crystal & space group & case & experimental value & functional & remark & result \\
\hline
PdNb2S6 & No. 12 & sheet, 1 ML & - & PBE+D3(BJ) & - & cleavage energy 0.52 J/m2 \\
TaSi2 & - & (0001) film, about 9 Å thick, with Sn for the outermost Si & - & optB86b-vdW & - & work function 4.29 eV \\
MoSi2C3 & No. 156 & N atom occupying a C lattice site (site 1 of 6), substituted fraction x = 1/24 & - & DFT (PBE) & - & density of states within about 0.4 eV of the Fermi level 0.366 states/eV per atom \\
CdHgTe2 & No. 156 & - & - & B3LYP+D4 & - & calculated smallest direct gap 0.880 eV \\
CdSnHg2Te2S2 & No. 123 & - & - & DFT (PBEsol) & doubtful & energy of mixing from CdSnHg2Te4 and CdSnHg2S4 in the P4/mmm structure 28.95 meV/atom \\
Cd2HgS2Se & No. 156 & neutral H in an interstitial position, periodic cell with 24 atoms & - & DFT (PBE) & - & largest shift of a host atom 0.677 Å \\
PdNi2(10-10) surface & No. 164 & 6.9 Å thick film & - & EAM (force field) & - & surface energy 1.70 J/m2 \\
2H-CuAlO2(11-20) surface & - & 5.7 Å thick film & - & SevenNet-l3i5 (machine-learned potential) & - & surface energy 1.15 J/m2 \\
AgCrTe2(11-20) surface & No. 164 & 8.3 Å thick film & - & DFT (PBEsol) & - & net magnetic moment 0.75 μB/atom \\
Ga2PN & No. 156 & - & - & DFT (PBE) & doubtful: the cell and its end members may not have kept one structure & energy of mixing from GaN and GaP in the P63mc structure 261.7 meV/atom \\
In2ScAlO6 & No. 146 & - & - & BLYP & - & mean electron effective mass 0.29 m_e \\
PbMgSe2(11-20) surface & No. 166 & 4.1 Å thick film & - & DFT (PBEsol) & - & ionization energy 5.29 eV \\
CdO & F-43m & (110) surface, 5.5 Å film & - & r2SCAN+D4 & - & ionization energy 5.74 eV \\
InAl2As3(11-20) surface & No. 156 & 4.1 Å thick film & - & HSE06@PBE & - & calculated smallest direct gap 2.600 eV \\
WMoN2 & No. 156 & - & - & MACE-MPA-0 (machine-learned potential) & - & shear modulus (Hill average) 51.91 GPa; Young's modulus (Hill average) 143.5 GPa; elastic constant C11 287.9 GPa; elastic constant C12 201.1 GPa; elastic constant C13 127.2 GPa; elastic constant C33 338.8 GPa \\
delafossite AgAlO2 & No. 166 & Pb atom occupying an Ag lattice site, substituted fraction x = 1/7 & undoped AgAlO2 (R-3m): optical gap = 3.6 eV (powder, diffuse reflectance) & PBE+D3 & - & calculated widest gap near the Fermi level 1.463 eV; calculated gap between filled and empty levels 0.000 eV \\
orthorhombic NiGe(100) surface & No. 62 & 13.3 Å thick film & - & DFT (PBEsol) & - & work function 4.69 eV \\
YNbO4(001) surface & No. 13 & 7.9 Å thick film & - & AM05 & - & surface energy 0.96 J/m2 \\
Fe2Co3Pt3 & No. 115 & Cu atom occupying a Fe lattice site (next to 8 Co and 4 Pt), Cu doping level: 25% & - & DFT-LDA & - & density of states within about 0.4 eV of the Fermi level 1.167 states/eV per atom; spin polarisation near the Fermi level -32.00 %; net spin moment of the cell 19.51 μB; largest spin moment on one atom 2.772 μB \\
BiSbAs2SeTe5 & No. 8 & - & - & PBE+D3(BJ) & - & formation energy -0.07 eV/atom \\
scheelite ZrGeO4 & - & neutral O monovacancy, 24 atoms per supercell, pure elements as reference & - & MACE-MPA-0+D3(BJ) (machine-learned potential) & - & formation energy 4.26 eV \\
Al4PAs2Sb(010) surface & No. 8 & 4.1 Å thick film & - & HSE06 hybrid DFT & - & calculated smallest direct gap 2.715 eV \\
NaLi7F8 & Fm-3m & - & - & PBE+D3(BJ) & doubtful: it includes the strain energy of another functional's geometry & energy of mixing from LiF and NaF in the Fm-3m structure 30.26 meV/atom \\
Cs2SnBrCl5(100) surface & No. 107 & 7.4 Å thick film & - & DFT (PBEsol) & - & surface energy 0.09 J/m2 \\
Zn2PI & No. 160 & sheet, layer count 4 & - & HSE06+D3(BJ) & doubtful: the run may have ended in a false, metastable or unconverged electronic or spin state & calculated smallest direct gap 1.717 eV \\
Nb4CN3 & No. 8 & neutral Nb monovacancy (next to 1 C and 5 N), periodic cell with 24 atoms & - & DFT (PBE) & - & mean outward shift of the defect site's first shell of neighbours 0.150 Å; largest shift of a host atom 0.187 Å \\
Bi2NbVO8 & No. 119 & - & - & DFT (PBEsol) & - & static dielectric constant 52.9 \\
GaAlSb2(010) surface & No. 8 & 4.4 Å thick film & - & HSE06@PBE & - & electron affinity 3.59 eV \\
ThCr2Si2-type BaRh2As2(101) surface & - & 11.5 Å thick film & - & rev-vdW-DF2 & - & work function 4.08 eV \\
MgW(100) surface & No. 65 & 10.1 Å thick film & - & DFT (PBE) & - & density of states within about 0.2 eV of the Fermi level 0.866 states/eV per atom \\
TiTaNb2N4 & P3m1 & C substituting for N (next to 3 Ta and 3 Ti), under +1.5% of biaxial strain in the (0001) plane, 6.25% C & - & DFT (PBEsol) & - & density of states within about 0.4 eV of the Fermi level 0.320 states/eV per atom \\
NbMo2(0001) surface & No. 164 & 14.0 Å thick film & - & revPBE & - & density of states within about 0.2 eV of the Fermi level 0.815 states/eV per atom \\